First-principles data

Within DFT (PBE), Sc2Zr3Al3 (Amm2, No. 38) is found to have a ρ_calc of 4.437 g/cc, an average nearest-neighbor distance of 2.992 angstrom, a lattice parameter along the a axis of 4.984 angstrom, a b of 6.110 angstrom, a length of lattice vector c of 10.93 angstrom and an average distance from the Sc site to its 12 nearest neighbors of 3.097 angstrom.
ordered Ba0.5Sr0.5O (R-3m, No. 166) was studied in DFT (r2SCAN), where its electron effective mass equals 0.52 m0.
Experiment gives unstrained GdTaO4 (C2/c) a saturation moment per atom of 1.147 μB (powder, saturating magnetisation at 2 K and 9 T). Within DFT (PBEsol), M'-GdTaO4 (+4.5% equibiaxial strain in (100)) is found to have a total magnetic moment per atom of 1.17 μB/atom.
Within DFT (PBE), ZrCrO2 (P-6, No. 174) is found to have a ρ_calc of 6.237 g/cc, an average nearest-neighbor distance of 2.130 angstrom, a lattice parameter along the a axis of 5.148 angstrom, a length of lattice vector c of 6.098 angstrom and an average distance from the Cr site to its 6 nearest neighbors of 2.171 angstrom.